First-principles data

rhombohedral ordered AlAs₀.₅Sb₀.₅ (space group R3m), uniaxial [112̄0] strain of +2%
functional: DFT (LDA)
mean atomic volume: 25.5 Å^3/atom

trigonal Fe₅Co (space group P3̄m1)
functional: DFT-PBE
mean atomic volume: 11.0 Å^3/atom

zinc-blende AlP (space group F-43m), +0.8% biaxial strain in the (001) plane
functional: DFT-PBE
mean atomic volume: 21.1 Å^3/atom

high quartz (SiO₂), (112̄0) in-plane biaxial strain of +1%
functional: PET-MAD-S 1.6 (machine-learned potential)
mean atomic volume: 13.8 Å^3/atom
lab value: unstrained SiO2 (P6222): volume 13.23 Å³/atom (diffraction)

PdNi2 (space group Immm)
functional: EAM (force field)
mean atomic volume: 12.4 Å^3/atom

monoclinic SrLuAl₄Ge₄ (space group P2/m), (001) in-plane biaxial strain of +1.6%
functional: DFT-PBE
mean atomic volume: 22.4 Å^3/atom

tetragonal MoCSi (space group I4mm), (001) in-plane biaxial strain of +3%
functional: DFT-PBEsol
mean atomic volume: 12.0 Å^3/atom

trigonal InAl₂As₃ (space group P3m1), uniaxial [0001] strain of +0.8%
functional: DFT-PBEsol
mean atomic volume: 24.7 Å^3/atom

rhombohedral ordered ZnGa₁.₅Al₀.₅O₄ (space group R3̄m)
functional: DFT-PBEsol
mean atomic volume: 10.2 Å^3/atom

WC-type MoC
functional: DFT (r2SCAN)
mean atomic volume: 10.3 Å^3/atom

monoclinic ordered CdS₀.₇₅Se₀.₂₅ (space group Pm)
functional: DFT (r2SCAN)
mean atomic volume: 26.2 Å^3/atom

trigonal ordered W₀.₃₇₅Mo₀.₆₂₅N (space group P3̄m1), (0001) in-plane biaxial strain of -2%
functional: PET-OMAD-S (machine-learned potential)
mean atomic volume: 9.6 Å^3/atom

monoclinic CaSeS (space group Cc)
functional: DFT (LDA)
mean atomic volume: 22.2 Å^3/atom

rhombohedral GeBiSbSe₄ (space group R3m)
functional: optB88-vdW
mean atomic volume: 26.8 Å^3/atom

rhombohedral BaMo₆S₈ (space group R3̄), (0001) in-plane biaxial strain of -1.5%
functional: MACE-MPA-0 (machine-learned potential)
mean atomic volume: 19.5 Å^3/atom
lab value: unstrained BaMo6S8 (R-3): volume 19.54 Å³/atom (177 K, diffraction)

L12 Ni3Fe (space group Pm-3m)
functional: AM05
mean atomic volume: 10.5 Å^3/atom
lab value: volume 11.14 Å³/atom (diffraction)

trigonal GePbCSn (space group P3m1)
functional: DFT-PBEsol
mean atomic volume: 22.1 Å^3/atom

grattarolaite (Fe₃PO₇), (0001) in-plane biaxial strain of -0.75%
functional: PET-OMat-S (machine-learned potential)
remark: not the ground state
mean atomic volume: 12.0 Å^3/atom
lab value: unstrained Fe3PO7 (R3m): volume 11.54 Å³/atom (diffraction)

rhombohedral AuCuI₂ (space group R3m), at 1.5 GPa
functional: PET-OMat-S (machine-learned potential)
mean atomic volume: 30.1 Å^3/atom

antiperovskite K₃OCl
functional: DFT (LDA)
mean atomic volume: 25.1 Å^3/atom

orthorhombic Pb₃ZrTi₂O₉ (space group Pmm2)
functional: DFT (r2SCAN)
mean atomic volume: 13.6 Å^3/atom

Mg2CdZnO4 (space group P3m1), P3m1 order with 30% unlike pairs
functional: DFT-PBE
mean atomic volume: 13.4 Å^3/atom

wurtzite CdSe (space group P63mc), -0.8% biaxial strain in the (0001) plane
functional: bond-order (force field)
mean atomic volume: 27.4 Å^3/atom
lab value: unstrained CdSe (P63mc): volume 28.05 Å³/atom (diffraction)

trigonal Al₂GaNSb₂ (space group P3m1)
functional: DFT (r2SCAN)
mean atomic volume: 23.1 Å^3/atom

hexagonal LiIn₃ (space group P6₃/mmc)
functional: PET-OMat-S (machine-learned potential)
mean atomic volume: 24.2 Å^3/atom

LaAl3C3 (space group P63/mmc), -2.4% biaxial strain in the (0001) plane
functional: SevenNet-0 (machine-learned potential)
mean atomic volume: 13.0 Å^3/atom

MnPd3SiGe (space group Pnma)
functional: DFT-PBE
mean atomic volume: 14.7 Å^3/atom

orthorhombic Ti₃NbSi₂Ge₂ (space group Pmmm)
functional: DFT-PBEsol
mean atomic volume: 15.2 Å^3/atom

orthorhombic HfSi (space group Cmmm)
functional: MACE-MPA-0 (machine-learned potential)
mean atomic volume: 17.9 Å^3/atom
lab value: HfSi (Pnma): volume 16.97 Å³/atom (diffraction)

rhombohedral PtFe₃ (space group R3̄m)
functional: DFT-PBEsol
mean atomic volume: 12.6 Å^3/atom
lab value: PtFe3 (Pm-3m): volume 14.49 Å³/atom (diffraction)

GaInO3 (space group R32)
functional: SevenNet-0 (machine-learned potential)
mean atomic volume: 11.6 Å^3/atom
lab value: GaInO3 (P63/mmc): volume 11.42 Å³/atom (diffraction)

orthorhombic SnGeSi (space group Imm2), (100) in-plane biaxial strain of +0.8%
functional: DFT-PBEsol
mean atomic volume: 25.5 Å^3/atom